First-principles data

Cr3F7 in C2/c / r²SCAN+U / density: 3.29 g/cm^3 / formation energy with respect to competing phases: 26 meV atom⁻¹
KNa2Zn3Sb3 in Cm / HSEsol / formation enthalpy: -0.36 eV/atom
YThFe4Ge2Si2 in P4/mmm / r2SCAN meta-GGA / V/N: 16.8 A^3/atom
monoclinic ReNiBi$_2$AcO$_9$ in P2$_1$ / r²SCAN+U (remark: the magnetic order is undecided) / total magnetic moment per atom: 0.14 μ_B/atom
hexagonal YLiSi in P6$_3$/mmc / r2SCAN meta-GGA / formation enthalpy: -0.65 eV/atom
tetragonal ZrIn$_2$Br$_6$ in I4/m / r²SCAN+rVV10 / V/N: 31.4 A^3/atom
Rb3Mn4F12 in P4/mmm / r2SCAN meta-GGA (remark: the magnetic order is undecided) / total magnetic moment per atom: 0.00 μ_B/atom
cubic ZnLi$_2$H$_4$ in Fd$\bar{3}$m / DFT (PBE) / total magnetic moment per atom: 0.00 μ_B/atom
monoclinic AlPdKCl$_6$ in P2$_1$/m / r2SCAN meta-GGA / formation enthalpy: -1.54 eV/atom
defect chalcopyrite In$_2$CdTe$_4$ / r²SCAN+rVV10 / V/N: 35.3 A^3/atom; vs experimental value: volume 34.10 Å³/atom (diffraction)
orthorhombic Ni$_2$TiScSi$_2$ in Pmn2$_1$ / r2SCAN meta-GGA / V/N: 13.8 A^3/atom
YNi4Au in F-43m / r2SCAN meta-GGA / density: 10.42 g/cm^3 / formation energy with respect to competing phases: 32 meV atom⁻¹ / E$_{coh}$ per atom: 4.70 eV/atom / D(E$_F$): 0.83 per eV per atom
trigonal VMgTlO$_4$ in P31c / r2SCAN meta-GGA / formation enthalpy: -2.37 eV/atom
tetragonal Rb$_2$GeCl$_4$ in I4/mmm / r2SCAN meta-GGA / computed energy band gap: 1.66 eV
cubic AlCo$_3$Mn$_4$ in Im$\bar{3}$m / r2SCAN meta-GGA / formation enthalpy: -0.22 eV/atom
tetragonal Ga$_2$CdSiSb$_4$ in I$\bar{4}$2m / r²SCAN+rVV10 / V/N: 29.2 A^3/atom
orthorhombic CuRbSe$_2$ in Cmcm / r2SCAN meta-GGA / total magnetic moment per atom: 0.00 μ_B/atom
orthorhombic CuLuPbS$_3$ in Cmcm / rev-vdW-DF2 / computed energy band gap: 1.41 eV
VFeAs2 in P21/m / r2SCAN meta-GGA / density: 6.99 g/cm^3 / formation energy with respect to competing phases: 35 meV atom⁻¹ / E$_{coh}$ per atom: 4.12 eV/atom / D(E$_F$): 0.49 per eV per atom
cubic Zn$_2$ZrSc in Fm$\bar{3}$m / DFT (PBE) / density: 5.94 g/cm^3 / formation energy with respect to competing phases: 24 meV atom⁻¹ / E$_{coh}$ per atom: 3.44 eV/atom / D(E$_F$): 1.01 per eV per atom
CuI in Cm / HSE06 hybrid DFT / computed energy band gap: 0.53 eV; vs experimental value: CuI (sphalerite, F-43m): band gap 3.06 eV (298 K)
monoclinic Co$_3$Li$_2$O$_6$ in C2/m / r²SCAN+U / density: 4.94 g/cm^3 / formation energy with respect to competing phases: 32 meV atom⁻¹
orthorhombic Li$_2$CO$_3$ in Cmc2$_1$ / PBE0 / computed energy band gap: 8.10 eV; vs experimental value: Li2CO3 (C2/c): optical gap 7.5 eV (roughly, between 7.1 and 7.6 eV by the onset's assumed shape, at 295 K, by reflection electron energy loss spectroscopy)
orthorhombic PtCu$_2$Cl$_6$ in Pnnm / r²SCAN+rVV10 / density: 4.40 g/cm^3 / E$_{coh}$ per atom: 3.16 eV/atom